First-principles data

Formula & Space group & Case & Functional & Remark & Result & expt. \\
\hline
potassium indium bismuth chloride K$_{2}$InBiCl$_{6}$ & R3 & [11-20]–[0001] shear strain: +1.12% & DD-r2SCANH & - & computed electronic band gap 4.2 eV & - \\
KTaO3 & Pm-3m & - & HSE06 & - & computed lowest direct band-gap energy E$_{dir}$ 4.227 eV & smallest direct gap = 4.35 eV (single crystal, spectroscopic ellipsometry) \\
Ta$_{10}$ZrV intermetallic & C2/m & - & vdW-DF3-opt1 & - & computed electronic band gap 0.0 eV & - \\
ordered TaSi$_{0.5}$Ge$_{1.5}$ & Cm & - & WC & - & computed electronic band gap 0.0 eV & TaSi0.5Ge1.5 (alloy): band gap = 0 eV (metallic, no gap) \\
ordered MgCl$_{1.5}$Br$_{0.5}$ & Pmm2 & - & HSE06+D3(BJ) & doubtful & harmonic mean of the directional hole effective masses 1.721 m_0 & - \\
ordered RhCd$_{0.5}$Zn$_{1.5}$ & Cmmm & - & PBEsol & - & frequency of the lowest Γ-point optical mode (negative values denote imaginary frequencies) 105.9 1/cm & - \\
TaW$_{2}$Ru intermetallic & F-43m & - & PBEsol & - & bulk modulus B 295 GPa & - \\
potassium lithium antimonide KLi$_{2}$Sb & R-3m & - & PBEsol & doubtful & static ε$_{r}$ 13 & - \\
Mg3Ir2RhAl3 & P-62m & - & r2SCAN+SOC & - & formation enthalpy -0.6 eV/atom & - \\
indium aluminum antimonide InAl$_{2}$Sb$_{3}$ & Imm2 & - & PET-OMat-S (machine-learned potential) & - & directionally averaged lattice thermal conductivity κ$_{L}$ at room temperature 14.41 W/(m·K); orientation-averaged phonon thermal conductivity at room temperature for isotopically pure material 14.54 W/(m·K) & - \\
Bi$_{2}$In$_{2}$SO$_{5}$ & P1 & - & MACE-MPA-0 (machine-learned potential) & - & bulk modulus B 80 GPa & - \\
SbNbO$_{4}$ & Cmc2$_{1}$ & - & PET-MAD-S 1.6+D3(BJ) (machine-learned potential) & - & frequency of the lowest Γ-point optical mode (negative values denote imaginary frequencies) 53.90 1/cm & - \\
tungsten monoboride (WB) & Cmcm & cell parameters taken from CrB & PBEsol & - & computed electronic band gap 0.0 eV & unstrained WB (I41/amd): band gap = 0 eV (a metal, no gap) \\
titanium vanadium carbide TiV$_{2}$C$_{2}$ & R-3m & - & SevenNet-l3i5 (machine-learned potential) & without LO-TO splitting & ω$_{max}$(Γ) 548 1/cm & - \\
ordered CsAgSe$_{0.5}$Te$_{0.5}$ & P-6m2 & - & HISS & - & electron effective mass m* 0.17 m_0 & - \\
InGa2N2As & Imm2 & +0.75% biaxial strain in the (001) plane & HSE06 & - & volume per atom 16 Å^3/atom & - \\